ordered Mg₀.₅Cd₁.₅PbO₄ [R3̄m, No. 166], fixed MgCd₃Sn₂O₈ cell by HISS → calculated VBM–CBM gap 1.84 eV
Br2 Cl1 Ga1 [P1, No. 1], fixed InClBr₂ cell by SOGGA11 → calculated VBM–CBM gap 2.88 eV
Al1 Mo2 W1 [Ama2, No. 40] by DFT (PBEsol) → calculated VBM–CBM gap 0.00 eV
In4 Ir1 La2 Pd1 [Amm2, No. 38] by DFT (PBEsol) → calculated VBM–CBM gap 0.00 eV
Ca1 La1 Ru2 Sn2 [P4mm, No. 99] by optB88-vdW → calculated VBM–CBM gap 0.00 eV
Se2 Te1 Y2 [Immm, No. 71], fixed Sc₂Se₂Te cell by DFT-LDA → calculated VBM–CBM gap 0.00 eV
Na3InP2 [Ibam], -3% biaxial strain in the (001) plane by r2SCAN meta-GGA → calculated VBM–CBM gap 1.40 eV [lab value: unstrained Na3InP2 (P21/c): band gap 1.37 eV (powder, UV-Vis reflectance)]
O4 Pt1 Ru1 [Cmmm, No. 65], (001) in-plane biaxial strain of +1.2% by AM05 → calculated VBM–CBM gap 0.00 eV
C3 N1 Ti4 V4 [I4mm, No. 107] by HSE06 hybrid DFT → calculated VBM–CBM gap 0.00 eV
arsenic sulfoiodide [C2/m, No. 12] by DSH → calculated VBM–CBM gap 1.97 eV
C4 Si3 Zr1 [P4̄m2, No. 115] by DFT-LDA → calculated VBM–CBM gap 0.41 eV
Au1 Be2 [Fd3̄m, No. 227] by HSE06 hybrid DFT → calculated VBM–CBM gap 0.00 eV
SrAg3Ga2 [P6/mmm], on the lattice of SrPt3Ga2 by HSE06 hybrid DFT → calculated VBM–CBM gap 0.00 eV
La2 N1 Sc1 Sn1 [P4/mmm, No. 123], fixed La₂YSnN cell by r2SCAN meta-GGA → calculated VBM–CBM gap 0.00 eV
Sn2PbC [I-42d] by r2SCAN meta-GGA → calculated VBM–CBM gap 0.00 eV
Bi1 Nb6 Sb1 [Pm3̄, No. 200] by r2SCAN meta-GGA → calculated VBM–CBM gap 0.00 eV
Cd5 Mg1 S6 [C222, No. 21] by HSE06 hybrid DFT → calculated VBM–CBM gap 2.46 eV
Ge1 In1 Te3 [P3̄1m, No. 162] by rVV10 → calculated VBM–CBM gap 0.20 eV
ordered Ti₄FeZn₀.₅Cd₀.₅ [I4/mmm, No. 139] by HSE06 hybrid DFT → calculated VBM–CBM gap 0.00 eV
Al3 Si2 Ti3 Zn1 [P6̄2m, No. 189], fixed Sc₃ZnAl₃Si₂ cell by DFT-LDA → calculated VBM–CBM gap 0.00 eV
Ag1 In1 Se3 Zn1 [Cm, No. 8], fixed AgCdInSe₃ cell by evGW0@r2SCAN → calculated VBM–CBM gap 0.63 eV
BeZnSi2P4 [I-4] by HSE06 hybrid DFT → calculated VBM–CBM gap 1.98 eV
Ca2SeTe [P4/mmm] by rSCAN → calculated VBM–CBM gap 2.11 eV
Nb1 Pd4 [I4/m, No. 87], (001) in-plane biaxial strain of -1.5% by HSE06 hybrid DFT → calculated VBM–CBM gap 0.00 eV
Be2 Cd1 Se2 Te1 [Cmc2₁, No. 36] by DSH → calculated VBM–CBM gap 2.87 eV
bismuth niobate [Cmc2₁, No. 36] by HSE06 hybrid DFT → calculated VBM–CBM gap 3.63 eV [lab value: BiNbO4 (phase not stated): band gap 2.6 eV]
ordered Sc₀.₅In₀.₅N [Pmma, No. 51] by HSE06 hybrid DFT → calculated VBM–CBM gap 1.98 eV
alpha-zinc pyrovanadate, -1% uniaxial deformation along [001] by DFT (PBEsol) → calculated VBM–CBM gap 2.45 eV
Ba2 Zn3 [C2/m, No. 12] by HSE06 hybrid DFT → calculated VBM–CBM gap 0.00 eV
InAlPAs [R3m] by HSE06 hybrid DFT → calculated VBM–CBM gap 2.05 eV
BaLuTe2 [R-3m] by r2SCAN meta-GGA → calculated VBM–CBM gap 0.00 eV
Ga4N2PAs [Pm] by SG4 → calculated VBM–CBM gap 0.00 eV